First-principles data

compound, space group, case, functional, remark, result, observed
cubic ordered SrTi0.5Zr0.5O3, No. 225, -, DFT (PBEsol), -, formation energy -3.32 eV per atom, -
Ge5HfN8, Pm, -, DFT (PBEsol), -, electron effective mass 0.25 electron masses, -
monoclinic ordered Ga0.5Al0.5As, No. 10, -, DFT (PBE), doubtful: it includes the strain energy of another functional's geometry, formation energy -0.21 eV per atom, -
monoclinic C3Si3N8, No. 6, -, DFT (PBEsol), -, volume 8.3 Å³ per atom, -
tetragonal zirconium niobium oxide Zr3NbO8, No. 123, at 4.5 GPa, r2SCAN meta-GGA, doubtful, density of states within about 0.4 eV of the Fermi level 0.271 states/eV per atom, -
AgMgGa2Ge2, P3m1, -, DFT (PBEsol), "doubtful: the k-mesh, or the interpolation on it, may be too coarse", volume 18.9 Å³ per atom, -
orthorhombic SiSe2, -, (100)-plane biaxial strain: -1.5%, PET-OMat-S+D3(BJ) (machine-learned potential), -, volume 26.4 Å³ per atom, unstrained SiSe2 (Ibam): volume = 28.28 Å³/atom (diffraction)
orthorhombic ordered W0.5Mo0.5, No. 65, (001)-plane biaxial strain: -1.2%, DFT (PBE), -, lattice constant a 3.137 Å; lattice constant b 4.447 Å; lattice constant c 4.524 Å; density 14.72 g/cm³; mean distance to the nearest neighbour 2.721 Å; shortest distance from Mo to its first shell of neighbours 2.721 Å, -